Relaxed structures from a DFT study of Se on O's site in SrBi2Ta2O9 (Cmc21)

They can include metastable forms and reference structures, such as a clean host or a free molecule. Learned potentials proposed many of the starting structures, and made any amorphous part.

A periodic cell (Bi16O71SeSr8Ta16), relaxed in HSE06:
112
Lattice="0 0 -11.1166 0 11.1055 -5.5583 12.5713 -2.7764 0" pbc="T T T"
O 10.409 8.388 -15.504
O 1.684 8.357 -15.429
O 6.327 8.444 -15.162
O 12.553 3.933 -14.114
O 8.638 4.546 -14.063
O 3.913 7.293 -14.14
Ta 10.468 4.167 -14.003
Ta 2.08 6.949 -14.026
Sr 12.528 6.88 -14.002
Bi 5.079 4.01 -13.502
Bi 7.558 6.757 -13.474
Bi 5.074 9.539 -13.482
O 10.501 2.703 -12.73
O 2.066 5.474 -12.736
O 10.468 8.259 -12.735
O 1.679 2.722 -12.641
O 10.873 5.499 -12.631
O 1.663 8.261 -12.64
O 6.344 2.679 -12.387
O 6.302 5.437 -12.33
O 6.294 8.181 -12.314
O 8.662 1.008 -11.404
O 3.919 3.784 -11.355
O 8.631 6.58 -11.364
O 3.893 9.428 -11.447
Sr 12.537 -1.414 -11.287
O 12.568 1.607 -11.276
Ta 10.49 1.374 -11.23
Sr 12.557 4.149 -11.209
Ta 2.098 4.157 -11.249
Ta 10.475 6.929 -11.224
O 12.515 7.128 -11.23
Ta 2.057 9.706 -11.249
Bi 7.576 -1.225 -10.781
Bi 5.157 1.563 -10.806
Bi 7.582 4.377 -10.711
Bi 5.069 7.113 -10.703
O 2 0.048 -9.952
O 10.841 0.021 -9.858
O 10.46 2.823 -9.94
O 2.091 5.596 -9.947
O 10.821 5.577 -9.855
O 1.703 8.357 -9.873
O 10.441 8.396 -9.95
O 1.698 2.79 -9.844
O 6.423 0.136 -9.669
O 6.316 2.96 -9.617
O 6.348 5.731 -9.578
O 6.238 8.504 -9.576
O 12.47 -1.676 -8.608
O 3.922 7.314 -8.551
O 8.585 -1.009 -8.521
Ta 1.786 1.372 -8.471
Sr 12.523 1.457 -8.46
O 12.556 3.947 -8.542
O 8.625 4.557 -8.536
Ta 2.091 6.955 -8.46
Ta 10.395 -1.374 -8.444
Ta 10.461 4.187 -8.444
Sr 12.564 6.933 -8.447
Se 4.243 1.376 -8.126
Bi 5.046 9.555 -7.955
Bi 7.571 1.203 -7.914
Bi 5.125 4.045 -7.907
Bi 7.585 6.797 -7.901
O 1.796 -0.089 -7.161
O 10.463 2.694 -7.186
O 2.061 5.479 -7.187
O 10.49 8.269 -7.176
O 10.893 -0.066 -7.09
O 1.568 2.728 -7.096
O 10.864 5.498 -7.073
O 1.685 8.283 -7.08
O 6.389 -0.17 -6.778
O 6.276 8.244 -6.806
O 6.438 2.782 -6.695
O 6.349 5.5 -6.744
O 8.661 0.976 -5.809
O 3.899 3.796 -5.812
O 8.641 6.607 -5.825
O 3.921 9.38 -5.763
Ta 10.495 1.38 -5.674
O 12.541 1.65 -5.739
Ta 2.066 4.147 -5.692
Sr 12.562 4.162 -5.662
Ta 10.485 6.939 -5.666
O 12.539 7.165 -5.749
Ta 2.088 9.704 -5.683
Sr 12.537 -1.434 -5.608
Bi 7.569 -1.204 -5.158
Bi 7.565 4.365 -5.153
Bi 5.08 1.621 -5.134
Bi 5.063 7.141 -5.138
O 2.083 0.048 -4.397
O 10.428 2.827 -4.389
O 2.068 5.589 -4.394
O 10.878 0.037 -4.301
O 1.675 2.802 -4.32
O 10.837 5.583 -4.306
O 6.344 0.138 -4.019
O 6.311 2.947 -3.983
O 6.293 5.673 -3.987
O 12.567 -1.642 -2.981
O 8.651 -0.998 -2.966
O 3.923 1.761 -3.02
Ta 10.484 -1.372 -2.893
Ta 2.092 1.399 -2.906
Sr 0.006 4.184 -2.887
Bi 7.604 1.208 -2.412
O 2.077 -0.066 -1.619
O 10.902 -0.043 -1.527
O 6.348 -0.123 -1.275

A periodic cell (Bi16O71SeSr8Ta16, charge +1, net moment 1 μB), relaxed in HSE06 with forces of up to 0.15 eV/Å left:
112
Lattice="0 0 -11.1166 0 11.1055 -5.5583 12.5713 -2.7764 0" pbc="T T T"
O 10.41 8.391 -15.504
O 1.688 8.36 -15.439
O 6.329 8.443 -15.144
O 12.556 3.943 -14.12
O 8.636 4.533 -14.062
O 3.921 7.299 -14.139
Ta 10.474 4.163 -14.004
Sr 12.532 6.869 -14.009
Ta 2.079 6.962 -14.038
Bi 5.057 4.021 -13.484
Bi 7.579 6.717 -13.453
Bi 5.093 9.485 -13.476
O 1.679 2.732 -12.654
O 10.514 2.702 -12.73
O 2.06 5.492 -12.738
O 1.671 8.279 -12.656
O 10.406 8.255 -12.735
O 10.876 5.501 -12.639
O 6.305 2.635 -12.376
O 6.308 5.411 -12.319
O 6.307 8.16 -12.304
O 8.663 1.008 -11.405
O 3.917 3.793 -11.399
O 3.905 9.375 -11.416
Sr 12.529 -1.414 -11.315
Ta 2.099 4.173 -11.267
O 0.004 4.376 -11.273
O 8.639 6.503 -11.321
O 12.537 7.17 -11.305
Ta 10.493 1.37 -11.23
Sr 12.565 4.145 -11.225
Ta 10.478 6.924 -11.231
Ta 2.072 9.702 -11.247
Bi 5.171 1.507 -10.898
Bi 7.568 -1.232 -10.769
Bi 7.548 4.365 -10.656
Bi 5.048 7.111 -10.685
O 1.979 0.057 -9.961
O 2.103 5.6 -9.951
O 10.446 8.388 -9.952
O 10.852 0.01 -9.861
O 1.718 2.791 -9.853
O 10.47 2.823 -9.943
O 10.871 5.585 -9.862
O 1.691 8.362 -9.883
O 6.401 0.138 -9.684
O 6.215 2.886 -9.566
O 6.242 8.492 -9.573
O 6.304 5.696 -9.531
O 12.467 -1.702 -8.555
O 8.634 4.564 -8.559
O 3.922 7.333 -8.556
O 8.568 -1 -8.538
Ta 1.751 1.392 -8.501
Sr 12.514 1.469 -8.464
O 12.566 3.945 -8.538
Ta 10.474 4.194 -8.453
Ta 2.085 6.957 -8.461
Ta 10.369 -1.375 -8.445
Sr 12.566 6.944 -8.448
Se 4.246 1.319 -8.074
Bi 5.034 9.537 -7.96
Bi 7.565 1.214 -7.904
Bi 7.593 6.817 -7.893
Bi 5.123 4.092 -7.848
O 1.958 -0.046 -7.176
O 10.469 2.706 -7.19
O 2.075 5.491 -7.185
O 10.487 8.278 -7.177
O 10.882 -0.064 -7.1
O 1.578 2.743 -7.114
O 10.861 5.505 -7.083
O 1.688 8.295 -7.088
O 6.393 -0.181 -6.786
O 6.284 8.255 -6.796
O 6.429 2.789 -6.689
O 6.338 5.508 -6.741
O 8.654 0.99 -5.818
O 3.906 3.809 -5.796
O 8.635 6.605 -5.841
O 12.53 7.164 -5.755
O 3.922 9.393 -5.764
Ta 10.491 1.384 -5.682
O 12.544 1.648 -5.745
Ta 2.064 4.155 -5.694
Sr 12.558 4.168 -5.67
Ta 10.486 6.942 -5.669
Ta 2.09 9.71 -5.691
Sr 12.534 -1.416 -5.613
Bi 7.562 -1.207 -5.166
Bi 5.081 1.631 -5.088
Bi 7.578 4.358 -5.129
Bi 5.065 7.137 -5.123
O 2.087 0.045 -4.397
O 10.432 2.827 -4.391
O 2.07 5.593 -4.394
O 10.867 0.036 -4.312
O 1.678 2.802 -4.331
O 10.826 5.584 -4.309
O 6.34 0.137 -4.017
O 6.319 2.945 -3.962
O 6.307 5.681 -3.984
O 12.566 -1.634 -2.986
O 8.641 -0.991 -2.959
O 3.926 1.765 -3.03
Ta 10.478 -1.37 -2.901
Ta 2.083 1.404 -2.913
Sr 0 4.186 -2.897
Bi 7.624 1.193 -2.416
O 2.071 -0.055 -1.621
O 10.898 -0.039 -1.537
O 6.322 -0.094 -1.262

A periodic cell (Bi16O71SeSr8Ta16, charge +6), relaxed in DD-RSH-CAM with forces of up to 0.17 eV/Å left:
112
Lattice="0 0 -11.1166 0 11.1055 -5.5583 12.5713 -2.7764 0" pbc="T T T"
O 10.506 8.371 -15.501
O 1.712 8.353 -15.444
O 6.248 8.582 -15.217
O 8.688 4.556 -14.188
O 0.04 6.734 -14.071
O 3.956 7.366 -14.141
Ta 10.545 4.179 -13.998
Ta 2.058 6.954 -14.008
Sr 0.013 9.679 -14.027
Bi 5.097 4.146 -13.404
Bi 7.651 6.807 -13.434
Bi 4.965 9.291 -13.421
O 10.5 2.744 -12.727
O 2.133 5.508 -12.733
O 10.9 5.524 -12.672
O 1.732 8.318 -12.676
O 10.465 8.272 -12.733
O 6.488 5.378 -12.369
O 6.133 2.584 -12.254
O 6.269 8.099 -12.35
O 8.693 1.041 -11.363
O 3.872 3.628 -11.387
O 0.023 4.43 -11.37
O 3.947 9.331 -11.381
O 0.011 9.964 -11.351
Sr 12.529 -1.416 -11.287
Bi 4.57 1.506 -11.31
O 8.703 6.43 -11.307
Ta 2.122 9.728 -11.256
Ta 10.532 1.381 -11.223
Ta 2.021 4.172 -11.238
Ta 10.604 6.949 -11.226
Sr 0.028 6.953 -11.24
Bi 7.535 -1.563 -11.036
Bi 7.791 4.576 -10.725
Bi 5.062 7.101 -10.615
O 2.094 0.058 -9.956
O 10.509 8.375 -9.952
O 10.906 0.027 -9.889
O 1.561 2.809 -9.919
O 10.526 2.822 -9.933
O 2.126 5.585 -9.95
O 10.943 5.588 -9.896
O 1.741 8.377 -9.906
O 6.364 5.615 -9.588
O 6.253 8.452 -9.55
O 5.874 0.885 -9.448
O 3.782 2.107 -8.91
O 8.725 4.655 -8.596
O 0.037 6.746 -8.568
O 12.562 -1.657 -8.524
Ta 10.489 -1.398 -8.469
O 8.662 -0.983 -8.539
Ta 1.868 1.414 -8.493
Sr 12.558 1.448 -8.453
Ta 10.566 4.188 -8.454
Ta 2.055 6.99 -8.468
O 3.962 7.294 -8.52
Sr 0.021 9.732 -8.45
Se 5.022 1.259 -8.037
Bi 8.095 0.968 -7.889
Bi 7.686 6.629 -7.892
Bi 4.966 9.413 -7.913
Bi 4.741 4.526 -7.828
O 5.89 2.628 -7.545
O 2.132 -0.003 -7.208
O 10.558 2.746 -7.169
O 2.078 5.526 -7.2
O 10.523 8.307 -7.168
O 10.895 -0.03 -7.141
O 1.71 2.751 -7.12
O 10.923 5.533 -7.108
O 1.698 8.311 -7.121
O 6.502 -0.007 -6.983
O 6.292 5.464 -6.79
O 6.349 8.238 -6.758
O 8.744 1.022 -5.852
O 3.945 4.001 -5.915
O 0.044 4.376 -5.771
O 8.679 6.569 -5.829
O 3.904 9.319 -5.843
Sr 0.017 1.399 -5.659
Ta 2.074 4.181 -5.676
Sr 0.028 6.944 -5.676
Ta 10.554 6.915 -5.678
Ta 2.077 9.696 -5.669
O 0.007 9.94 -5.75
Ta 10.597 1.396 -5.65
Bi 5.003 7.134 -5.071
Bi 7.528 -1.159 -4.985
Bi 7.613 4.434 -4.968
Bi 4.968 1.564 -4.723
O 2.117 0.053 -4.41
O 10.573 2.814 -4.375
O 2.079 5.611 -4.386
O 10.911 0.024 -4.329
O 1.817 2.805 -4.344
O 10.901 5.575 -4.336
O 6.26 0.126 -3.907
O 6.225 3.038 -3.929
O 6.373 5.811 -3.949
O 8.646 -1.012 -3.01
O 0.027 1.165 -3.021
Ta 10.493 -1.365 -2.899
Ta 1.993 1.387 -2.89
O 3.951 1.661 -2.871
Sr 0.014 4.189 -2.887
Bi 7.599 1.221 -2.1
O 2.064 -0.038 -1.604
O 10.893 -0.024 -1.565
O 1.678 2.733 -1.562
O 6.321 -0.177 -1.07

A periodic cell (Bi16O71SeSr8Ta16, charge +5, net moment 1 μB), relaxed in DD-RSH-CAM with forces of up to 0.11 eV/Å left:
112
Lattice="0 0 -11.1166 0 11.1055 -5.5583 12.5713 -2.7764 0" pbc="T T T"
O 10.49 8.365 -15.464
O 1.723 8.366 -15.425
O 6.321 8.422 -15.067
O 8.631 4.48 -14.227
O 12.519 3.999 -14.108
O 3.919 7.245 -14.106
Ta 10.514 4.158 -14
Sr 12.523 6.84 -13.998
Ta 2.071 6.959 -14.009
Bi 7.564 6.783 -13.535
Bi 5.069 9.505 -13.492
Bi 5.061 4.026 -13.301
O 1.72 2.749 -12.654
O 10.518 2.723 -12.709
O 1.941 5.541 -12.697
O 10.808 5.508 -12.655
O 1.683 8.305 -12.656
O 10.469 8.265 -12.707
O 6.254 8.126 -12.374
O 6.208 2.52 -12.293
O 6.382 5.447 -12.335
O 8.688 0.972 -11.455
O 3.896 4.011 -11.478
O 3.937 9.351 -11.415
Sr 12.54 -1.379 -11.307
Bi 4.961 1.111 -11.254
O 12.558 7.14 -11.31
Ta 2.114 9.713 -11.255
Ta 10.512 1.375 -11.21
O 12.563 1.56 -11.247
Ta 2.071 4.189 -11.231
O 8.667 6.444 -11.211
Sr 0.003 6.92 -11.248
Ta 10.551 6.933 -11.201
Bi 5.05 7.16 -10.851
Bi 7.495 -1.287 -10.818
Bi 7.693 4.619 -10.649
O 10.846 -0.009 -9.86
O 2.217 0.069 -9.883
O 10.479 2.813 -9.915
O 2.064 5.571 -9.896
O 10.927 5.566 -9.875
O 1.8 8.343 -9.87
O 10.499 8.36 -9.919
O 6.243 0.106 -9.832
O 1.815 2.763 -9.846
O 6.244 5.687 -9.575
O 6.192 8.453 -9.622
O 5.126 2.622 -9.51
O 8.686 4.675 -8.57
O 12.563 -1.687 -8.549
O 8.609 -1.017 -8.481
Ta 1.785 1.366 -8.463
Sr 12.552 1.456 -8.453
O 0.013 6.749 -8.549
Ta 10.431 -1.401 -8.445
Ta 10.496 4.208 -8.44
Ta 1.969 6.987 -8.439
Sr 0.013 9.758 -8.447
O 3.956 7.045 -8.34
Se 4.845 1.853 -8.072
Bi 4.711 5.002 -8.009
Bi 5.028 9.393 -7.961
Bi 7.859 0.931 -7.866
Bi 7.697 6.838 -7.768
O 2.094 -0.022 -7.157
O 10.513 2.736 -7.173
O 1.949 5.512 -7.166
O 10.558 8.306 -7.154
O 10.918 -0.072 -7.141
O 6.016 2.542 -7.122
O 1.754 2.725 -7.109
O 10.93 5.533 -7.09
O 1.71 8.332 -7.087
O 6.427 -0.244 -6.878
O 6.265 5.635 -6.794
O 6.338 8.308 -6.722
O 8.702 0.934 -5.915
O 3.928 4.16 -5.87
O 8.688 6.621 -5.85
O 12.541 1.56 -5.76
O 3.934 9.447 -5.816
Ta 10.579 1.382 -5.672
Ta 2.116 4.183 -5.667
Ta 10.56 6.935 -5.662
O 0.015 9.973 -5.67
Sr 0.003 1.384 -5.598
Sr 0.01 6.927 -5.643
Ta 2.099 9.721 -5.646
Bi 7.542 -1.234 -5.084
Bi 7.565 4.321 -4.991
Bi 5.041 7.11 -5.036
Bi 4.973 1.498 -4.795
O 2.074 0.013 -4.371
O 10.486 2.78 -4.379
O 1.969 5.597 -4.352
O 10.859 0.008 -4.327
O 1.811 2.789 -4.335
O 10.838 5.571 -4.329
O 6.315 0.095 -3.997
O 6.302 2.886 -4.019
O 6.369 5.74 -3.979
O 8.648 -0.982 -2.972
O 0.029 1.194 -3.006
Ta 10.485 -1.351 -2.887
Ta 2.027 1.395 -2.875
O 3.956 1.605 -2.929
Sr 0.02 4.195 -2.888
Bi 7.691 1.205 -2.32
O 2.01 -0.019 -1.562
O 10.912 -0.025 -1.555
O 6.33 -0.164 -1.352

A periodic cell (Bi16O71SeSr8Ta16, charge +4), relaxed in DD-RSH-CAM with forces of up to 0.12 eV/Å left:
112
Lattice="0 0 -11.1166 0 11.1055 -5.5583 12.5713 -2.7764 0" pbc="T T T"
O 10.48 8.389 -15.462
O 1.711 8.385 -15.42
O 6.367 8.365 -15.063
O 8.626 4.495 -14.205
O 12.507 4.01 -14.118
O 3.908 7.237 -14.12
Ta 10.513 4.177 -14.003
Sr 12.53 6.89 -14.002
Ta 2.062 6.982 -14.006
Bi 7.544 6.781 -13.555
Bi 5.059 9.499 -13.464
Bi 5.071 3.983 -13.309
O 10.513 2.742 -12.71
O 1.711 2.767 -12.655
O 10.815 5.533 -12.66
O 1.921 5.566 -12.699
O 1.676 8.335 -12.657
O 10.469 8.298 -12.704
O 6.226 2.489 -12.318
O 6.384 5.428 -12.332
O 6.252 8.098 -12.342
O 8.704 0.953 -11.468
O 3.891 4.042 -11.491
O 3.936 9.413 -11.449
Sr 12.556 -1.367 -11.286
O 12.555 1.586 -11.262
O 12.555 7.159 -11.302
Bi 5.04 1.086 -11.21
Ta 10.516 1.392 -11.215
Ta 2.068 4.211 -11.238
O 8.671 6.449 -11.225
Sr 0.013 6.944 -11.233
Ta 10.55 6.95 -11.209
Ta 2.117 9.734 -11.248
Bi 7.554 -1.363 -10.816
Bi 5.091 7.067 -10.803
Bi 7.726 4.602 -10.678
O 10.865 0.014 -9.863
O 2.194 0.089 -9.875
O 1.797 2.796 -9.85
O 10.466 2.826 -9.919
O 2.04 5.591 -9.907
O 10.917 5.589 -9.88
O 1.826 8.361 -9.869
O 10.491 8.377 -9.923
O 6.345 0.02 -9.843
O 5.264 2.531 -9.572
O 6.298 5.672 -9.595
O 6.199 8.434 -9.605
O 8.694 4.681 -8.572
O -0.001 6.789 -8.573
O 12.568 -1.647 -8.549
O 8.627 -0.951 -8.506
Sr 12.542 1.489 -8.457
Ta 10.446 -1.357 -8.441
Ta 1.82 1.427 -8.441
Ta 10.519 4.222 -8.442
Ta 2.012 6.988 -8.431
Sr 0.032 9.762 -8.444
O 3.952 6.943 -8.317
Se 4.662 1.706 -8.184
Bi 7.688 0.944 -7.911
Bi 4.708 4.789 -7.922
Bi 5.052 9.389 -7.934
Bi 7.684 6.772 -7.791
O 10.535 2.761 -7.169
O 1.859 5.535 -7.166
O 10.57 8.318 -7.153
O 2.069 0.018 -7.14
O 10.932 -0.042 -7.126
O 5.749 2.488 -7.088
O 1.664 2.771 -7.083
O 10.925 5.556 -7.091
O 1.724 8.346 -7.089
O 6.431 -0.309 -6.822
O 6.282 5.545 -6.795
O 6.328 8.256 -6.711
O 8.678 0.973 -5.954
O 3.871 4.271 -5.914
O 8.689 6.628 -5.857
O 3.934 9.427 -5.79
Ta 10.524 1.397 -5.681
O 12.525 1.601 -5.712
Ta 2.037 4.214 -5.655
Sr -0.001 6.952 -5.652
Ta 10.549 6.956 -5.66
O 0.015 9.978 -5.667
Sr 12.568 -1.378 -5.599
Ta 2.106 9.743 -5.635
Bi 7.55 -1.277 -5.1
Bi 7.581 4.3 -4.987
Bi 5.054 7.093 -5.034
Bi 4.991 1.454 -4.847
O 2.074 0.03 -4.361
O 10.438 2.802 -4.381
O 10.838 0.03 -4.332
O 1.809 2.816 -4.328
O 1.946 5.624 -4.345
O 10.833 5.594 -4.324
O 6.292 2.869 -4.081
O 6.341 0.072 -4.014
O 6.365 5.702 -3.982
O 0.025 1.207 -3.017
Ta 10.509 -1.343 -2.885
O 8.666 -0.974 -2.95
Ta 2.047 1.408 -2.871
O 3.948 1.634 -2.942
Sr 0.007 4.211 -2.892
Bi 7.729 1.136 -2.344
O 2.011 -0.002 -1.555
O 10.929 -0.012 -1.556
O 6.389 -0.22 -1.364

A periodic cell (Bi16O71SeSr8Ta16, charge +3, net moment 1 μB), relaxed in DD-RSH-CAM with forces of up to 0.13 eV/Å left:
112
Lattice="0 0 -11.1166 0 11.1055 -5.5583 12.5713 -2.7764 0" pbc="T T T"
O 1.712 8.355 -15.459
O 10.494 8.38 -15.476
O 6.359 8.406 -15.061
O 12.567 3.983 -14.122
O 8.676 4.503 -14.112
O 3.916 7.317 -14.097
Ta 10.522 4.171 -14
Sr 12.543 6.877 -14.032
Ta 2.07 6.972 -14.021
Bi 7.581 6.746 -13.511
Bi 5.082 9.386 -13.405
Bi 5.095 3.995 -13.301
O 10.546 2.733 -12.711
O 1.724 2.758 -12.679
O 1.997 5.535 -12.721
O 10.875 5.527 -12.665
O 1.672 8.318 -12.674
O 10.361 8.29 -12.71
O 6.426 5.384 -12.324
O 6.297 8.094 -12.302
O 6.221 2.515 -12.249
O 8.712 0.942 -11.418
O 3.909 3.943 -11.429
O 3.912 9.37 -11.401
Sr 12.548 -1.396 -11.336
Ta 2.09 4.183 -11.265
O 0.009 4.36 -11.278
O 12.523 7.195 -11.345
Ta 2.101 9.714 -11.262
Bi 5.009 1.077 -11.223
Ta 10.523 1.375 -11.222
O 8.687 6.417 -11.25
Sr 0.01 6.919 -11.244
Ta 10.563 6.956 -11.233
Bi 7.59 -1.221 -10.692
Bi 7.756 4.593 -10.68
Bi 5.063 7.018 -10.631
O 1.961 0.041 -9.942
O 10.891 0.001 -9.876
O 1.736 2.773 -9.877
O 10.509 2.814 -9.93
O 2.077 5.593 -9.932
O 10.929 5.581 -9.886
O 1.697 8.369 -9.908
O 10.482 8.374 -9.933
O 6.277 0.113 -9.824
O 6.231 8.463 -9.595
O 6.354 5.651 -9.536
O 5.18 2.354 -9.192
O 8.587 -0.967 -8.633
O 8.701 4.612 -8.571
O 3.933 7.312 -8.577
O 12.469 -1.672 -8.485
Ta 10.382 -1.361 -8.455
Ta 1.735 1.381 -8.515
Sr 12.538 1.472 -8.482
Ta 10.527 4.216 -8.458
O 0.032 6.746 -8.543
Ta 2.053 6.963 -8.482
Sr 0.023 9.754 -8.461
Se 4.324 1.304 -8.137
Bi 4.983 9.386 -7.983
Bi 7.663 6.848 -7.76
Bi 7.579 1.234 -7.731
Bi 5.081 4.28 -7.631
O 2.018 -0.021 -7.176
O 10.553 2.752 -7.175
O 2.061 5.535 -7.171
O 10.546 8.321 -7.166
O 10.867 -0.039 -7.124
O 1.706 2.752 -7.142
O 10.903 5.54 -7.103
O 1.72 8.323 -7.114
O 6.452 -0.248 -6.775
O 6.254 8.224 -6.777
O 6.378 2.824 -6.722
O 6.378 5.579 -6.634
O 8.675 1.093 -5.888
O 3.934 3.952 -5.812
O 0.01 4.374 -5.785
O 8.689 6.667 -5.843
O 12.559 7.164 -5.761
O 3.921 9.494 -5.804
Ta 10.542 1.401 -5.694
Ta 2.06 4.188 -5.684
Sr 0.004 6.945 -5.681
Ta 10.546 6.951 -5.668
Ta 2.078 9.703 -5.698
Sr 12.566 -1.377 -5.628
Bi 7.549 -1.262 -5.11
Bi 5.115 7.111 -5.056
Bi 7.607 4.29 -5.009
Bi 5.095 1.574 -4.927
O 2.048 0.034 -4.395
O 10.86 0.039 -4.352
O 1.75 2.81 -4.353
O 10.518 2.809 -4.386
O 2.035 5.597 -4.378
O 10.851 5.581 -4.335
O 6.397 0.138 -4.029
O 6.372 5.708 -3.953
O 6.351 2.911 -3.918
O 8.675 -0.963 -2.957
O 0.013 1.199 -3.019
O 3.942 1.662 -3.015
Ta 10.509 -1.349 -2.897
Ta 2.065 1.399 -2.916
Sr 0.017 4.198 -2.893
Bi 7.683 1.147 -2.355
O 2.024 -0.013 -1.603
O 10.931 -0.01 -1.566
O 6.324 -0.145 -1.354

A periodic cell (Bi16O71SeSr8Ta16, charge +2), relaxed in DD-RSH-CAM with forces of up to 0.16 eV/Å left:
112
Lattice="0 0 -11.1166 0 11.1055 -5.5583 12.5713 -2.7764 0" pbc="T T T"
O 1.704 8.367 -15.461
O 10.499 8.384 -15.479
O 6.388 8.343 -15.086
O 12.554 3.989 -14.124
O 8.67 4.511 -14.091
O 3.908 7.255 -14.141
Ta 10.507 4.181 -14.004
Sr 12.547 6.898 -14.039
Ta 2.068 6.977 -14.038
Bi 7.558 6.751 -13.54
Bi 5.111 9.461 -13.429
Bi 5.088 3.962 -13.308
O 10.54 2.741 -12.708
O 1.71 2.769 -12.677
O 1.982 5.549 -12.718
O 10.878 5.538 -12.665
O 1.685 8.337 -12.685
O 10.387 8.3 -12.709
O 6.412 5.385 -12.338
O 6.305 8.1 -12.307
O 6.23 2.509 -12.242
O 8.711 0.948 -11.406
O 3.901 3.942 -11.425
O 3.921 9.417 -11.416
Sr 12.549 -1.393 -11.325
Ta 2.085 4.199 -11.271
O 0.003 4.372 -11.278
O 8.689 6.425 -11.255
Sr 0.016 6.933 -11.252
O 12.53 7.201 -11.349
Ta 2.11 9.729 -11.27
Ta 10.521 1.384 -11.227
Ta 10.562 6.957 -11.241
Bi 5.054 1.099 -11.075
Bi 7.611 -1.3 -10.718
Bi 7.737 4.601 -10.706
Bi 5.074 7.047 -10.654
O 10.896 0.01 -9.877
O 1.927 0.052 -9.944
O 1.736 2.795 -9.875
O 10.502 2.82 -9.931
O 2.066 5.605 -9.934
O 10.929 5.588 -9.891
O 1.705 8.381 -9.916
O 10.483 8.378 -9.936
O 6.329 -0.003 -9.774
O 6.35 5.67 -9.567
O 6.23 8.473 -9.587
O 5.408 2.355 -9.238
O 8.607 -0.977 -8.622
O 8.695 4.618 -8.579
O 3.924 7.328 -8.578
O 12.491 -1.655 -8.493
Ta 10.407 -1.352 -8.456
Ta 1.773 1.417 -8.508
Sr 12.534 1.489 -8.482
Ta 10.521 4.221 -8.464
O 0.022 6.763 -8.544
Ta 2.062 6.977 -8.481
Sr 0.023 9.758 -8.465
Se 4.331 1.369 -8.152
Bi 4.996 9.413 -7.95
Bi 7.56 1.193 -7.787
Bi 7.629 6.803 -7.778
Bi 5.049 4.147 -7.643
O 2.03 0.019 -7.167
O 10.538 2.764 -7.177
O 2.049 5.547 -7.17
O 10.543 8.329 -7.163
O 10.878 -0.028 -7.125
O 1.626 2.789 -7.127
O 10.89 5.549 -7.108
O 1.714 8.335 -7.117
O 6.453 -0.258 -6.774
O 6.249 8.211 -6.773
O 6.409 2.802 -6.658
O 6.363 5.521 -6.66
O 8.673 1.07 -5.915
O 12.55 1.637 -5.766
O 3.907 3.947 -5.781
O 8.678 6.673 -5.849
O 12.548 7.162 -5.771
O 3.91 9.501 -5.802
Ta 10.525 1.409 -5.694
Ta 2.04 4.186 -5.692
Sr 12.569 4.182 -5.684
Ta 10.532 6.954 -5.674
Ta 2.071 9.723 -5.696
Sr 12.559 -1.373 -5.637
Bi 7.56 -1.27 -5.091
Bi 5.101 7.064 -5.057
Bi 5.102 1.568 -4.962
Bi 7.586 4.262 -5.043
O 2.043 0.043 -4.391
O 10.851 0.046 -4.352
O 10.478 2.818 -4.382
O 2.002 5.603 -4.38
O 1.714 2.819 -4.349
O 10.841 5.589 -4.335
O 6.398 0.135 -4.024
O 6.353 5.672 -3.965
O 6.349 2.901 -3.914
O 8.673 -0.974 -2.963
O 0.002 1.2 -3.019
O 3.925 1.691 -3.028
Ta 10.511 -1.347 -2.898
Ta 2.064 1.412 -2.92
Sr 0.008 4.211 -2.902
Bi 7.66 1.149 -2.328
O 2.014 -0.002 -1.604
O 10.926 -0.003 -1.567
O 6.344 -0.163 -1.308
